Calculated properties

- Ni3Au2In2 (R-3m), (0001) surface, 20.0 Å film: r2SCAN meta-GGA work function φ 4.6 eV
- MgZnGa2Al2O8 (Imm2): HSE06 hybrid DFT calculated largest gap near EF 5.427 eV, calculated energy gap between occupied and unoccupied states 5.427 eV
- CuAgB2C8N8 (F-43m): SevenNet-l3i5 (machine-learned potential) atomic volume 17 Å^3/atom
- Fe3Pt (P63/mmc), (0001) surface, 19.2 Å film: GGA-PBEsol work function φ 5.0 eV
- LiScTl2F6 (Fm-3m): r2SCAN meta-GGA length of lattice vector a 8.334 angstrom
- Sr2TeBr2 (P-3m1), (11-20)-oriented surface, thickness t = 4.7 Å: HSE06 hybrid DFT EA 2.1 eV
- RbLiCdS2 (C2/m), neutral Li vacancy, 30-atom cell: rSCAN calculated largest gap near EF 2.366 eV, calculated energy gap between occupied and unoccupied states 0.000 eV
- Y2PdGa7 (C222): HSE06 hybrid DFT near-Fermi-level density of states (DOS, window half-width ≈ 0.4 eV) 0.250 states/eV per atom
- SrNiCuSi (R3m), (11-20)-oriented surface, thickness t = 4.0 Å: r2SCAN meta-GGA near-Fermi-level density of states (DOS, window half-width ≈ 0.2 eV) 0.947 states/eV per atom
- Mg3MnO4 (Cmmm), Fe replacing Mn (Fe_Mn), on 1 of 8 sublattice sites: N12 (remark: doubtful) calculated largest gap near EF 0.890 eV
- KPrTe4 (P4/nbm): GGA-PBEsol length of lattice vector a 6.792 angstrom, c-axis lattice parameter 8.830 angstrom, mass density 5.629 g cm⁻³, mean nearest-neighbour (NN) spacing 3.016 angstrom, closest atom–atom distance 2.815 angstrom [observed: a = 6.919 Å]
- ordered SrMg0.5Zn0.5 (P4/mmm), (110)-oriented surface, thickness t = 5.5 Å: r2SCAN meta-GGA work function φ 2.6 eV